Computed values

Compound, Symmetry, Case, measured, Functional, Remark, Result
AlGa3P2As2, Cm, -, -, DFT (PBEsol), -, V/N 21.4 Å³/atom
ZrS2, "P63mc, No. 186", +0.5% (0001) biaxial strain, -, SCAN+rVV10, -, calculated lowest direct bandgap 1.829 eV
In2ZnSiO4, "C2/m, No. 12", +4.5% (001) biaxial strain, -, DFT (PBEsol), -, spectral reflectance at 589 nm 48.81 %; real part of the complex refractive index at 589 nm 2.525; imaginary refractive index (589 nm) 2.703; real part of the complex refractive index at 193 nm 1.547; imaginary refractive index (193 nm) 0.900
LaGa6Al, P4/mmm, +2% uniaxial strain along [110], -, DFT (PBEsol), -, V/N 19.9 Å³/atom
MnCo2Ge, "Fm-3m, No. 225", -, saturation moment per atom 1.232 μB, DFT (LDA), -, magnetic moment 1.25 μ_B/atom
WFeB2, "Pnma, No. 62", -, -, DFT (PBEsol), -, V/N 9.1 Å³/atom
RbAg2TlSe2, "Pmma, No. 51", -, -, B3PW91, -, calculated Eg 1.39 eV
FeNi2Au, "R-3m, No. 166", +0.75% (0001) biaxial strain, -, EAM (force field), -, V/N 13.0 Å³/atom
CuNCO, "Cm, No. 8", -, -, DFT (r2SCAN), -, shortest O–X distance (X in the first shell) 1.177 Å; largest O–ligand distance in the first coordination shell 1.196 Å
As2SSe2, "R-3m, No. 166", -, "As2SSe2 (amorphous): optical gap 1.62 eV (298 K, glass; edge at 15% transmission, 0.178 cm thick (absorption about 8 cm-1), optical transmission)", N12-SX, -, calculated Eg 0.91 eV
ordered Ga0.5Al0.5As0.75Sb0.25, "R3m, No. 160", -, -, evGW0@r²SCAN, -, calculated Eg 1.23 eV
LaMn7O12, Im-3, at 2 GPa, -, PET-OMat-S (machine-learned potential), -, V/N 10.7 Å³/atom
KInTe, Cmcm, -, -, DFT (r2SCAN), -, lowest Γ-point phonon frequency excluding acoustic modes (imaginary reported as negative) 38.77 1/cm
C6H6O4, "P21, No. 4", pressurized to 2 GPa, "C6H6O4 (P21) at ambient pressure: volume 9.73 Å³/atom (173 K, diffraction)", r²SCAN+D3(BJ), -, V/N 8.2 Å³/atom
H4PbPCl3, "R3, No. 146", -, -, DFT (PBEsol), without LO-TO splitting, highest optical phonon frequency at Γ 2400 1/cm
Sn3S4Te2, "P3m1, No. 156", +1% (0001) biaxial strain, -, r²SCAN+D3(BJ), -, out-of-plane strain ε⊥ for the (0001) orientation -1.109 %